Simulation summary

Within HSE06 hybrid DFT, Sc$_{4}$Zn$_{3}$Si in R$\bar{3}$m is found to have a calculated band gap of 0.00 eV. Within HSE12s, RbGaGeBrCl5 in P1 is found to have a calculated band gap of 3.85 eV. Within r2SCAN meta-GGA, Mg$_{6}$HfO$_{8}$ in Fm$\bar{3}$m is found to have a calculated band gap of 5.29 eV. Within HSE06 hybrid DFT, InBiTa$_{2}$O$_{8}$ in P$\bar{1}$ (biaxially strained by +1.6% in the (001) plane, cell otherwise fixed) is found to have a calculated band gap of 4.39 eV. MgCd$_{2}$S$_{2}$Te in P3m1 was studied in evGW@r²SCAN, where its calculated band gap equals 1.37 eV. WP$_{2}$ in Cmc2$_{1}$ ((001) biaxial strain, ε = -1%) was studied in HISS, where its calculated band gap equals 0.00 eV. In experiments on unstrained WP2 (Cmc21), the band gap is 0 eV (a metal, no gap). Sc$_{2}$InGaN$_{4}$ in R3m was studied in B1WC, where its calculated band gap equals 2.10 eV. 2H-MoTe$_{2}$ in P6$_{3}$/mmc (-1.5% strain along [0001], no Poisson relaxation) was studied in DD-r²SCANH, where its calculated band gap equals 1.03 eV. In experiments on unstrained MoTe2 (P63/mmc), the band gap is 1.0 eV (single crystal, resistivity versus temperature). Within rVV10, Sb2Sc2SeS3Te2 in Cm is found to have a calculated band gap of 0.57 eV. In$_{2}$BiSe in R$\bar{3}$m was studied in HSE06 hybrid DFT, where its calculated band gap equals 0.00 eV. Within DFT (PBEsol), CaLaFe$_{2}$C$_{2}$ in Imma is found to have a calculated band gap of 0.00 eV. Within HISS, NiAs-type NbS in P6$_{3}$/mmc (+2% uniaxial deformation along [1$\bar{1}$00]) is found to have a calculated band gap of 0.00 eV. NbTaV in Imma (+1.5% shear deformation between [100] and [001]) was studied in HSE06 hybrid DFT, where its calculated band gap equals 0.00 eV. Within HSE06 hybrid DFT, RbSbF6 in Fm-3m is found to have a calculated band gap of 7.93 eV. Within HSE12, Sr$_{4}$SbAs in P4/mmm is found to have a calculated band gap of 0.00 eV. Sr2BeSb2 in Cmc21 was studied in DFT (PBEsol), where its calculated band gap equals 0.00 eV.